Simulation summary

r²SCAN run on tetragonal dimolybdenum boride finished: bulk modulus = 305 GPa; vs experiment: bulk modulus 310 GPa (powder, XRD in a diamond anvil cell to 40 GPa)
r²SCAN run on tetragonal Cu₂SiO₄ [I4₁/amd] finished: bulk modulus = 108 GPa
r²SCAN run on hexagonal chromium titanium aluminium carbide [P6₃/mmc] finished: bulk modulus = 167 GPa
r²SCAN run on Mn3Al9Sn [P63/mmc] finished: bulk modulus = 92 GPa
r²SCAN run on trigonal Zn-Al compound ZnAl₂ [P3̄m1] finished: bulk modulus = 91 GPa
r²SCAN run on tetragonal TlIn₃Se₄ (thallium indium selenide) [I422] finished: bulk modulus = 28 GPa
r2SCAN+U run on monoclinic Li₃Ni₂SbO₆ [C2/m] finished: bulk modulus = 122 GPa
r2SCAN+rVV10 run on triclinic KTe₂F₉ [P1̄] finished: bulk modulus = 25 GPa
r²SCAN run on Cu16MgFe7Sn8Se32 [I-42m] finished: bulk modulus = 63 GPa
r²SCAN run on orthorhombic Y-Mg-Ni compound YMgNi [Cmcm] finished: bulk modulus = 60 GPa
r²SCAN run on hexagonal Hf-Ru-Al compound Hf₂RuAl₃ [P6₃/mmc] finished: bulk modulus = 155 GPa
r²SCAN run on tetragonal Zr₃P (zirconium phosphide) [P4₂/n] finished: bulk modulus = 129 GPa
r2SCAN+rVV10 run on hexagonal LaNiAs (lanthanum nickel arsenide) [P6₃/mmc] finished: bulk modulus = 107 GPa
r²SCAN run on cubic Nb-V compound NbV [Pm3̄m] finished: bulk modulus = 146 GPa; vs experiment: NbV (alloy, Im-3m): bulk modulus 153.8 GPa (from elastic constants measured by in-situ neutron diffraction)
r²SCAN run on Mn4C [Pm-3m] finished: bulk modulus = 103 GPa
r2SCAN+rVV10 run on orthorhombic strontium bromoiodide [Pnma] finished: bulk modulus = 33 GPa